DFT results

| Formula | Space group | System | Method | Remark | Result | experiment |
|---|---|---|---|---|---|---|
| CsRbO6Cl2 | R3m | - | DFT-PBE | - | calculated widest band gap in the vicinity of the Fermi level 5.416 eV; calculated E_gap (HOMO-LUMO) 5.416 eV | - |
| InGa2Al3P6 | Cm | neutral Al vacancy (site 3 of 3), 36-atom cell, from the pure elements | MACE-MPA-0 (machine-learned potential) | - | defect formation enthalpy ΔHf 3.38 eV | - |
| In2Al4NP5 | P1 | neutral P-on-Al antisite (site 3 of 4), 24-atom cell | mBJ | - | net spin magnetization integrated over the cell 0.000 μB; largest on-site spin moment 0.000 μB | - |
| zinc-blende SiGe | F-43m | (110) surface, 5.9 Å film, hydrogen-capped | vdW-DF-cx | - | surface energy referenced to the bulk and molecular H2 0.297 J/m² | - |
| chromium gallium carbide MAX phase | - | neutral Ga monovacancy, 32-atom supercell, elemental reference states | DFT (r2SCAN) | doubtful: it includes the strain energy of another functional's geometry | defect formation enthalpy ΔHf 1.72 eV | - |
| alpha-lithium aluminate | - | substitutional Pb on the Al site, biaxially strained by +1% in the (0001) plane ({111} in cubic notation), substituted fraction 1/13 | DFT-PBEsol | - | ΔE_sub 9.24 eV | - |
| LiCuO2 | C2/m | - | WC | - | ΔEf -1.15 eV per atom | - |
| In2TeS | - | sheet | DFT-PBEsol | doubtful | ionization energy 5.07 eV | - |
| HfZr3O8 | Pmm2 | neutral O monovacancy (site 6 of 6), supercell of 24 atoms | HSE06@PBE | - | calculated widest band gap in the vicinity of the Fermi level 3.512 eV; calculated E_gap (HOMO-LUMO) 1.967 eV | - |
| (10-10)-oriented titanium monoselenide surface | P6_3/mmc | 11.6 Å thin film | DFT-PBEsol | - | surface energy 1.07 J/m² | - |
| (110)-oriented TaVC2 surface | P4/mmm | 6.5 Å thin film | DFT-PBEsol | - | density of states within about 0.2 eV of the Fermi energy 0.654 states/eV per atom | - |
| TiPtSi2 | Pmn2_1 | - | DFT-PBE | - | mean atomic volume 14.7 A^3/atom | - |
| (101)-oriented SrCo2As2 surface | I4/mmm | 7.4 Å thin film | DFT (r2SCAN) | - | workfunction 4.02 eV | - |
| chalcopyrite AgGaS2 | I-42d | (110) surface, 8.0 Å film | DFT-PBEsol | - | calculated band gap 1.66 eV | bulk AgGaS2 (I-42d): band gap = 2.73 eV |
| rock-salt AgCl | Fm-3m | (001) surface, 8.4 Å film | DFT-PBEsol | - | EA 4.15 eV | AgCl (Fm-3m): electron affinity = 3 eV |
| BaSrZr2O6 | I4mm | - | rigid-ion Morse (force field) | doubtful | Debye characteristic temperature from elastic data 573.4 K | - |
| YScAl2N4 | P1 | - | PBE0 | - | calculated band gap 2.87 eV | - |
| potassium yttrium tetrafluoride | R-3m | substitutional Sr on the K site, site fraction 1/4 | DFT-PBE | - | calculated widest band gap in the vicinity of the Fermi level 6.687 eV; calculated E_gap (HOMO-LUMO) 0.000 eV | - |
| WMn2Sn | Fm-3m | - | LAK | doubtful: a missing or small moment may come from starting with too little spin, or none | density of states within about 0.4 eV of the Fermi energy 0.200 states/eV per atom | - |
| Rb2MoAgCl6 | Fm-3m | - | DFT-PBEsol | - | largest on-site spin moment 2.386 μB | - |
| Bi3SbSeTe5 | Pm | - | PET-OMat-S+D3(BJ) (machine-learned potential) | - | mean atomic volume 32.4 A^3/atom | - |
| B27 titanium monosilicide | - | neutral Si monovacancy, supercell of 32 atoms | DFT (LDA) | - | density of states within about 0.4 eV of the Fermi energy 0.573 states/eV per atom | - |
| SnGeSi10 | Cm | neutral Si monovacancy (site 2 of 6), supercell of 36 atoms | DFT (LDA) | - | net spin magnetization integrated over the cell 0.000 μB; largest on-site spin moment 0.000 μB | - |
| Zn3SSe2 | P3m1 | As substituting for Se (site 1 of 2), 1 in 8 | MACE-MPA-0 (machine-learned potential) | - | ΔE_sub 1.52 eV | - |